DFT results

## Zr₂HfS₂Se₂Te₂ (Cm), +1.2% biaxial strain in the (001) plane
rSCAN results
calculated E_gap: 0.0 eV

## CrB-type vanadium monoboride
HSE06 hybrid DFT results
calculated E_gap: 0.0 eV
observed: band gap = 0 eV (metallic, no gap)

## Sn2HfGeN4 (Cm), +2% uniaxial strain along [010]
HSE06 hybrid DFT results
calculated E_gap: 1.9 eV

## AlIn₃P₃As (Cm)
DFT-LDA results
calculated E_gap: 0.5 eV

## MgLi₂H₄ (I4/mmm)
TASK results
calculated E_gap: 4.3 eV

## RhIrCu6 (P4/mmm)
DFT (PBEsol) results
calculated E_gap: 0.0 eV

## Cd₄SbAsI₂ (I4̄)
r²SCAN0 results
calculated E_gap: 2.2 eV

## HgCdMgS₃ (Imm2)
rMGGAC results
calculated E_gap: 2.1 eV

## TiMoN (P4/nmm)
HSEsol results
calculated E_gap: 0.0 eV

## CsGaH4 (F-43m)
HISS results
calculated E_gap: 6.3 eV

## Ti₂Sc₂O₇ (C2/m)
r²SCAN+rVV10 results
calculated E_gap: 4.2 eV

## LaSbO₄ (lanthanum orthoantimonate) (I4₁/a)
vdW-DF-cx results
calculated E_gap: 2.3 eV

## AuPbCl3 (Pm)
HSE06 hybrid DFT results
calculated E_gap: 4.2 eV

## LaNbO₄ (lanthanum niobate) (Cmc2₁)
EV93 results
calculated E_gap: 3.2 eV
observed: LaNbO4 (monoclinic fergusonite, C2/c): band gap = 4.35 eV (powder, UV-vis diffuse reflectance)

## AtCl₃ (Cmc2₁), +1.8% shear strain between [100] and [001]
DFT-LDA results
calculated E_gap: 1.1 eV

## SnAgBa (P6₃/mmc)
SOGGA results
calculated E_gap: 0.0 eV

## CuAl2-type iron digermanide, -2.4% uniaxial strain along [001]
HSE06 hybrid DFT results
calculated E_gap: 0.0 eV
observed: unstrained FeGe2 (I4/mcm): band gap = 0 eV (metallic, no gap)

## Fe2Co3Ge (P-3m1), -2% uniaxial strain along [0001]
DFT (PBEsol) results
calculated E_gap: 0.0 eV

## NiPtCoMn (Pmmm), -1.5% biaxial strain in the (001) plane
HSE06 hybrid DFT results
calculated E_gap: 0.0 eV

## KGeO6I (P312), +1.2% uniaxial strain along [1-100]
HSE06 hybrid DFT results
calculated E_gap: 4.7 eV

## PdSb₂ (palladium diantimonide) (Fm3̄m)
PBEsol+DMFT results
calculated E_gap: 0.0 eV
observed: PdSb2 (Pa-3): band gap = 0 eV (a metal, no gap)

## Zn₂CaSiGe (Cmcm)
HSE06 hybrid DFT results
calculated E_gap: 0.0 eV

## GaLaSi (Pmmm)
HSE12+SOC results
calculated E_gap: 0.0 eV

## Ba2Pt2Zn (Immm)
HSE06 hybrid DFT results
calculated E_gap: 0.0 eV